According to HSE06@PBE, monoclinic ordered MgSiAs<sub>1.5</sub>P<sub>0.5</sub> in C2 has a theoretical E<sub>gap</sub> of 1.8 eV.
According to HSE06@PBE, a (010) slab of monoclinic silica (SiO<sub>2</sub>) in Cc (8.7 Å thick film) has a theoretical E<sub>gap</sub> of 3.7 eV. In the lab, bulk SiO2 (phase not stated) shows a band gap of 9.0 eV (300 K).
According to HSE06@PBE, a (010) slab of monoclinic ordered Sn<sub>0.2</sub>Ge<sub>0.8</sub>S<sub>0.2</sub>Te<sub>0.8</sub> in Cm (4.2 Å thick film) has a theoretical E<sub>gap</sub> of 1.3 eV.
At the DFT-PBEsol level, a (11-20)-oriented slab of ordered Sc<sub>0.5</sub>In<sub>0.5</sub>N (t ≈ 7 Å, outermost Sc atoms replaced with Y) shows a theoretical E<sub>gap</sub> of 1.2 eV.
At the DFT-PBE level, a (001)-oriented slab of Pt<sub>2</sub>Ni<sub>3</sub>Cu (~12 Å thick ({101} of the parent tetragonal lattice)) (remark: doubtful) shows a theoretical E<sub>gap</sub> of 0.0 eV.
According to DFT-PBE, the (0001) surface of hcp Rh in P63/mmc (6.6 Å film) has a theoretical E<sub>gap</sub> of 0.0 eV. Experiment gives bulk Rh (Fm-3m) a band gap of 0 eV (a metal, no gap).
At the DFT (LDA) level, the (0001) surface of HfTi3 in P63/mmc (9.3 Å film) shows a theoretical E<sub>gap</sub> of 0.0 eV.
At the GW (G0W0 from PBE) level, tetragonal ordered AlAs<sub>0.5</sub>P<sub>0.5</sub> in P-4m2 shows a theoretical E<sub>gap</sub> of 1.8 eV.
At the HSE06@PBE level, orthorhombic InGa<sub>2</sub>N<sub>3</sub> in Cmc2<sub>1</sub> shows a theoretical E<sub>gap</sub> of 2.2 eV.
At the DFT-r2SCAN level, a (11-20) slab of rhombohedral B<sub>2</sub>AsSb in R3m (5.3 Å thick film) shows a theoretical E<sub>gap</sub> of 0.0 eV.
At the DFT (LDA) level, TiNi4As2 in P42/mnm shows a theoretical E<sub>gap</sub> of 0.0 eV.
At the DFT-PBE level, a (010) slab of orthorhombic ordered Mg<sub>0.6</sub>Zn<sub>0.4</sub>O in Immm (8.6 Å thick film) shows a theoretical E<sub>gap</sub> of 2.4 eV.
At the rVV10 level, a 2D form of hexagonal boron nitride (BN) in P-6m2 (4 monolayers) shows a theoretical E<sub>gap</sub> of 4.3 eV. Experiment gives BN (P-6m2) an optical gap of 5.83 eV (film, 1 layer, UV-vis absorption).
According to PBE0@PBE, rock-salt potassium chloride in Fm-3m has a theoretical E<sub>gap</sub> of 7.4 eV. In experiments on it, the band gap is 8.5 eV (NaCl structure, approximate value).
According to WC, a (11-20) slab of rhombohedral CdSiCTe in R3m (5.8 Å thick film) has a theoretical E<sub>gap</sub> of 0.7 eV.
According to HSE06@PBE, a 2D form of rhombohedral BiSbTe<sub>3</sub> in R3m (layer count 1) has a theoretical E<sub>gap</sub> of 1.2 eV.
At the DFT-PBEsol level, a (11-20) slab of rhombohedral TiHfCN in R-3m (6.3 Å thick film) shows a theoretical E<sub>gap</sub> of 0.0 eV.
At the DFT (LDA) level, zinc-blende gallium phosphide in F-43m shows a theoretical E<sub>gap</sub> of 1.5 eV. Measurements on it find a band gap of 2.24 eV (sphalerite, 298 K).
At the DFT-HSE06 level, a (001) slab of cubic silicon disulfide (SiS<sub>2</sub>) in Pa-3 (8.5 Å thick film) (remark: doubtful: the cells may differ in a second way, such as a distortion that only some of them made, so their differences needn't come from the stated change) shows a theoretical E<sub>gap</sub> of 2.3 eV.
At the HSE06@PBE level, a (10-10) slab of 2H-silicon carbide in P6<sub>3</sub>mc (10.7 Å thick hydrogen-passivated film) shows a theoretical E<sub>gap</sub> of 3.7 eV. Experiment gives bulk SiC (2H, P63mc) a band gap of 3.33 eV (indirect).
At the DFT-r2SCAN level, trigonal HfZr<sub>2</sub>S<sub>6</sub> in P-3m1 shows a theoretical E<sub>gap</sub> of 0.2 eV.
At the DFT-PBE level, orthorhombic ordered Sc<sub>0.25</sub>In<sub>0.25</sub>Al<sub>0.25</sub>Ga<sub>0.25</sub>N in Imma shows a theoretical E<sub>gap</sub> of 2.0 eV.
At the DFT-PBE level, monoclinic Fe<sub>3</sub>NiSbAs<sub>7</sub> in Pm shows a theoretical E<sub>gap</sub> of 0.0 eV.
According to DFT-r2SCAN, rhombohedral ordered Si<sub>0.5</sub>Ge<sub>0.25</sub>Sn<sub>0.25</sub> in R3m has a theoretical E<sub>gap</sub> of 0.3 eV.